Simulation summary

1. BaZr4S8 in R-3m: r²SCAN+rVV10 volume per atom 27 A^3/atom
2. Lu31AlO32(O2)16 in Cm: r2SCAN meta-GGA volume per atom 12 A^3/atom
3. BaAg2GeS4 in I-42m: r²SCAN+rVV10 volume per atom 23 A^3/atom [lab value: volume 23.36 Å³/atom (diffraction)]
4. NaCu7In8Te16 in I-4: HSEsol volume per atom 30 A^3/atom
5. Gd2CF2 in P-3m1: r2SCAN meta-GGA volume per atom 15 A^3/atom
6. CsI5 in Cmcm: r²SCAN+rVV10 volume per atom 46 A^3/atom
7. Hf2Te in P63/mmc: r2SCAN meta-GGA volume per atom 24 A^3/atom
8. TmIrO4 in P2/c: r2SCAN meta-GGA volume per atom 12 A^3/atom